Computed values

1. MgFe$_{2}$MnN [P4/mmm]: DFT-r2SCAN lattice parameter along the a axis 3.832 Å, length of lattice vector c 4.109 Å, theoretical density 5.639 g/cc, mean NN distance 2.103 Å, average bond length from Mg to its 12 closest atoms 2.776 Å
2. InTi$_{3}$S$_{6}$ [P$\bar{3}$m1], point defect $\mathrm{P_{S}}$ (site 1 of 3), on 1 of 18 sublattice sites: r2SCAN+rVV10 lattice parameter along the a axis 3.417 Å, length of lattice vector c 19.46 Å, mean dopant-site bond length (CN = 3) 2.483 Å, volume change per atom 0.063 %
3. CoSn [P63/mmc]: DFT-r2SCAN lattice parameter along the a axis 3.855 Å, length of lattice vector c 5.191 Å, theoretical density 8.831 g/cc, mean NN distance 2.576 Å, shortest interatomic distance 2.576 Å
4. CuCNS [P63mc], Ti substituting for Cu, 1 in 8: DFT-PBEsol lattice parameter along the a axis 3.768 Å, length of lattice vector c 10.99 Å, average distance from the impurity site to its closest neighbour 1.982 Å, volume change per atom 1.542 %
5. sphalerite zinc selenide: DFT-r2SCAN lattice parameter along the a axis 5.666 Å [lab value: a = 5.669 Å (cubic)]
6. palmierite-type Nb$_{2}$Ba$_{3}$O$_{8}$, point defect $\mathrm{Zr_{Ba}}$ (4-fold site), on 1 of 6 sublattice sites: DFT-r2SCAN lattice parameter along the a axis 6.036 Å, length of lattice vector c 20.58 Å, mean dopant-site bond length (CN = 4) 2.177 Å, volume change per atom -4.484 %
7. CaLiCl$_{3}$ [R3c]: DFT-r2SCAN lattice parameter along the a axis 6.670 Å, length of lattice vector c 18.20 Å
8. B27 titanium monosilicide: DFT-r2SCAN lattice parameter along the a axis 6.504 Å, lattice parameter b 3.635 Å, length of lattice vector c 4.988 Å [lab value: a = 6.55, b = 3.64, c = 4.99 Å (published cell of synthetic TiSi, on the paper's own axes)]
9. Pb$_{2}$SSe [P4mm]: rVV10 lattice parameter along the a axis 4.343 Å, length of lattice vector c 6.140 Å
10. AsS$_{2}$ [P2$_{1}$], point defect $\mathrm{Fe_{S}}$ (site 4 of 8), on 1 of 16 sublattice sites: r2SCAN+rVV10 lattice parameter along the a axis 7.390 Å, lattice parameter b 9.812 Å, length of lattice vector c 8.056 Å, average distance from the impurity site to its closest neighbour 2.251 Å, volume change per atom 2.213 %
11. OsTl$_{2}$NiO$_{6}$ [Fm$\bar{3}$m], point defect $\mathrm{In_{Ni}}$, on 1 of 4 sublattice sites: DFT-r2SCAN (remark: not the ground state) lattice parameter along the a axis 7.991 Å, mean dopant-site bond length (CN = 6) 2.128 Å, volume change per atom 2.527 %
12. In2AlAsSb2 [I-4m2]: DFT-r2SCAN lattice parameter along the a axis 4.440 Å, length of lattice vector c 18.83 Å